First-principles data

Task: estimate the PBEsol result for a neutral Zn vacancy (site 1 of 6) in Zn2SSe (Cm) (36-atom cell).
Answer: average outward relaxation of the first-neighbor shell around the defect -0.147 Å and displacement d$_{max}$ of the most displaced host atom 0.182 Å

Task: estimate the PBE result for CoFe (Cmme).
Answer: mean atomic volume 11 A^3/atom
Experiment gives CoFe (Pm-3m) a volume of 11.66 Å³/atom (diffraction).

Task: estimate the PBEsol result for the CuHfZr (100) surface (I4mm) (6.3 Å slab).
Answer: surface formation energy 2.2 J m-2

Q: What does LDA give for the (100) surface of TiNbO4 (I-4m2) (7.8 Å film) (remark: doubtful: it includes the strain energy of another functional's geometry)?
A: The surface formation energy is 0.8 J m-2.